Calculated properties

At the PET-OMat-S (machine-learned potential) level, MgSnN2 (magnesium tin nitride) (P-6m2) shows a G_VRH of 62.22 GPa, an E_VRH of 161.1 GPa, a C11 of 176.1 GPa, a C12 of 120.8 GPa, a C13 of 73.71 GPa and a C33 of 297.7 GPa.
In the lab, WO3 (P4/ncc) at ambient pressure shows a volume of 13.74 Å³/atom (diffraction). According to vdW-DF-C09, tetragonal WO3 (P4/ncc) (at 2 GPa) has an average volume per atom of 13.0 A^3/atom.
According to PET-OMAD-S (machine-learned potential), GeSiO4 (P21/c) has an average volume per atom of 8.6 A^3/atom.
At the MACE-MPA-0+D3(BJ) (machine-learned potential) level, WMoSe2Te2 (P3m1) (at 0.5 GPa) shows an average volume per atom of 22.1 A^3/atom.
Experimentally, LiAl (δ, cubic, Fd-3m) at ambient pressure has a density of 1.725 g/cm³. Experimentally, LiAl (δ, cubic, Fd-3m) at ambient pressure has a = 6.37 Å. At the r2SCAN level, beta-lithium aluminide (at p = 4 GPa) shows a lattice parameter along the a axis of 6.188 Å, a density ρ of 1.902 g/cm3, a ⟨d_NN⟩ of 2.680 Å, a minimum first-shell coordination distance d_min of Al of 2.680 Å, a first-shell Al bond distance (max.) of 2.680 Å and a volumetric strain of -6.514 %.
At the PBE level, a freestanding sheet of MoReS4 shows a lowest Γ-point phonon frequency excluding acoustic modes (imaginary reported as negative) of 108.3 1/cm.
According to PBE, Co2Ir2NiCu3 (P1) (biaxially strained by +0.8% in the (001) plane) has a net magnetization of 0.56 μ_B/atom.
According to PBE, Ru2PtNiGe4 (Pm) has an average volume per atom of 15.1 A^3/atom.
At the PBEsol level, Ti2NbTa2C5 (R3m) (at 4.5 GPa) shows a theoretical bandgap of 0.00 eV.
As measured, Cd (P63/mmc) has a volume of 21.59 Å³/atom (diffraction). According to LDA, hcp cadmium has an average volume per atom of 19.8 A^3/atom.
According to PBE, Sr2TiRuO6 (P4/mmm) (at p = 2 GPa) has a D(E) averaged from about 0.2 eV below to about 0.2 eV above E_F of 0.343 states/eV per atom.
At the rev-vdW-DF2 level, WReS4 (P-6m2) shows a density ρ of 7.761 g/cm3, a ⟨d_NN⟩ of 2.411 Å, a lattice parameter along the a axis of 3.173 Å, a cell length c of 12.23 Å and an average distance from the Re site to its 6 nearest neighbors of 2.404 Å.